Calculated properties

Within vdW-DF2, FeRbF₆ [R3̄m] is found to have a calculated band gap of 1.3 eV.

C54 Al₂Ru (P = 4 GPa) was studied in HSE06@PBE, where its calculated band gap equals 0.5 eV. Experiment gives Al2Ru (Fddd) at ambient pressure a band gap of 0.3 eV (polycrystal, 95% dense, Arrhenius fit of resistivity above 500 K).

CaMgAl [P4/nmm] (at 2 GPa) was studied in DFT-HSE06, where its calculated band gap equals 0.0 eV.

Within DFT-HSE06, SnMn₃ [Fm3̄m] (remark: not the ground state) is found to have a calculated band gap of 0.0 eV. As measured, SnMn3 (P63/mmc) has a band gap of 0 eV (a metal, no gap).